Calculated properties

Compound  Symmetry  Case  expt.  Functional  Remark  Result
Cr2As (100) surface  #129  5.2 Å film  -  PBEsol+SOC  doubtful  calculated band gap 0.00 eV
α-PbO2-type TiO2  -  -  TiO2 (P42/mnm): volume = 10.39 Å³/atom (300 K, diffraction)  r²SCAN  -  volume 10.3 Å³ per atom
Mo3Gd2O12  #113  S_O (site 3 of 4), 1 in 24  -  HSE06  doubtful: it includes the strain energy of another functional's geometry  substitution energy 2.87 eV
Ir2Cr (10-10) surface  #189  12.4 Å film  -  PBEsol  -  density of states within about 0.2 eV of the Fermi level 1.067 states/eV per atom; spin polarisation near the Fermi level 9.59 %; largest spin moment on one atom 2.083 μB
Sc2SiSe (11-20) surface  #166  11.3 Å film  -  r²SCAN  -  surface energy 1.36 J/m²
Pd6Ge2Sb  #157  Ga_Sb, 1 in 6  -  BEEF-vdW  doubtful: it includes the strain energy of another functional's geometry  substitution energy -0.84 eV
Fe2GaAl  Fm-3m  neutral Al-on-Ga antisite, 32-atom cell, from the pure elements  -  SCAN+rVV10  doubtful: it includes the strain energy of another functional's geometry  formation energy -1.65 eV
Li2O  P42/mnm  (110) surface, 12.1 Å film  -  rigid-ion Morse (force field)  -  surface energy 0.61 J/m²
ZnIrMg6  #139  Cd_Zn, 1 in 9  -  HSE12s  -  density of states within about 0.4 eV of the Fermi level 0.261 states/eV per atom
RhIrLaSb2  #129  -  -  optB88-vdW  -  density of states within about 0.4 eV of the Fermi level 0.626 states/eV per atom
RuPS  #14  -  -  PET-OMAD-S (machine-learned potential)  -  volume 14.7 Å³ per atom
IrFe5 (101) surface  #123  8.0 Å film  -  HSE06  doubtful: it includes the strain energy of another functional's geometry  surface energy 2.23 J/m²
AlIn2P3 (010) surface  #8  18.3 Å film  -  PBEsol+D3(BJ)  -  electron affinity 4.26 eV
BaCaCdAsBi (010) surface  #36  9.3 Å film  -  SCAN+rVV10  -  ionization energy 2.44 eV
In5Ti2  #127  Hg_In (site 1 of 2), 1 in 20  -  LDA  -  density of states within about 0.4 eV of the Fermi level 0.715 states/eV per atom
BeTlBr3  C2/m  (001) surface, 21.7 Å film  -  LDA  -  calculated smallest direct gap 3.609 eV
AuZn8P15  #1  -  -  N12-SX  -  calculated widest gap near the Fermi level 0.664 eV; calculated gap between filled and empty levels 0.664 eV
Zr3TaCr8  Cm  -  -  PBEsol+DMFT  -  largest lasting moment of a d shell in the paramagnet 0.207 μB; largest instantaneous moment of a d shell 2.076 μB
IrSr6Ba8  #148  La_Ba (12-fold site), 1 in 16  -  AM05  -  density of states within about 0.4 eV of the Fermi level 1.476 states/eV per atom
La2LiO3H  #71  -  -  MACE-MPA-0 (machine-learned potential)  -  volume 12.5 Å³ per atom
RhRbCs3O4  #8  -  -  PBEsol  -  volume 23.0 Å³ per atom
BaTa5O8  P4/m  neutral Ta vacancy (4-fold site), 28-atom cell  -  HISS  -  density of states within about 0.4 eV of the Fermi level 0.173 states/eV per atom
Ni4Pd3Co  #12  -  -  HSE06  doubtful: the run may have ended in a false, metastable or unconverged electronic or spin state  density of states within about 0.4 eV of the Fermi level 0.354 states/eV per atom; spin polarisation near the Fermi level -39.60 %
MoHf2Ti2C5  #166  Zr_Hf, 1 in 8  -  r²SCAN  -  density of states within about 0.4 eV of the Fermi level 0.225 states/eV per atom